{"formula": "RuCu", "sg": "P-6m2", "case": "(11-20) surface, 5.2 Å film", "xc": "SOGGA", "remark": "doubtful: it includes the strain energy of another functional's geometry", "γ_surf [J/m²]": 2.61}
{"formula": "beta-NaFeO2-type ZnGeN2", "case": "vanadium incorporated on the Ge sublattice, 1/8 substitution", "xc": "LDA+U", "calculated occupied-unoccupied gap [eV]": 1.591}
{"formula": "Ga2 V3", "sg": "P4/mbm, #127", "case": "(100)-oriented surface, 9.8 Å thick layer", "xc": "HSE06", "calculated E_gap [eV]": 0.00}
{"formula": "Bi1 I6 Na1 Tl2", "sg": "R3, #146", "xc": "r²SCAN", "formation energy from the elements [eV per atom]": -0.93}
{"formula": "Au1 Ba1 Sb1 Te3", "sg": "P2_1/m, #11", "case": "(010)-oriented surface, 11.1 Å thick layer", "xc": "HSEsol", "calculated E_gap [eV]": 1.27}
{"formula": "Ge1 Sb2 Se2 Te2", "sg": "Cm, #8", "case": "S incorporated on the Te sublattice (next to 3 Ge and 3 Sb), 1/12 substitution", "xc": "GAM", "remark": "doubtful: it includes the strain energy of another functional's geometry", "energy of substitution [eV]": -0.16}
{"formula": "Al1 Cu4 Pt3", "sg": "R3m, #160", "case": "(11-20)-oriented surface, 5.4 Å thick layer", "xc": "r²SCAN", "γ_surf [J/m²]": 1.72}
{"formula": "Pt5 Zr3", "sg": "P4/mmm, #123", "case": "Hf incorporated on the Zr sublattice (14-fold site), 1/12 substitution", "xc": "r²SCAN", "density of states within about 0.4 eV of the Fermi energy [states/eV per atom]": 0.426}
{"formula": "Ag1 In3 P2 Te2", "sg": "P-4m2, #115", "case": "S incorporated on the P sublattice, 1/8 substitution", "xc": "r²SCAN", "energy of substitution [eV]": 0.11}
{"formula": "Hf1 S2", "sg": "R-3m, #166", "case": "two-dimensional structure, 3L", "xc": "rVV10", "calculated E_gap [eV]": 1.16, "experiment": "bulk Hf1 S2 (1T layered, P-3m1): band gap = 2.0 eV"}
{"formula": "Pb2 S3 Sn1", "sg": "Imm2, #44", "case": "(100)-oriented surface, 8.3 Å thick layer", "xc": "sX-LDA", "ionization energy [eV]": 4.96}
{"formula": "Ni1 O1", "sg": "R-3m, #166", "case": "Hf incorporated on the Ni sublattice, 1/14 substitution", "xc": "GGA-PBEsol", "a-axis lattice constant [Å]": 2.955, "lattice parameter c [Å]": 7.187, "average distance from the impurity site to the 6 nearest atoms [Å]": 2.108, "volumetric strain based on volume per atom [%]": 3.674}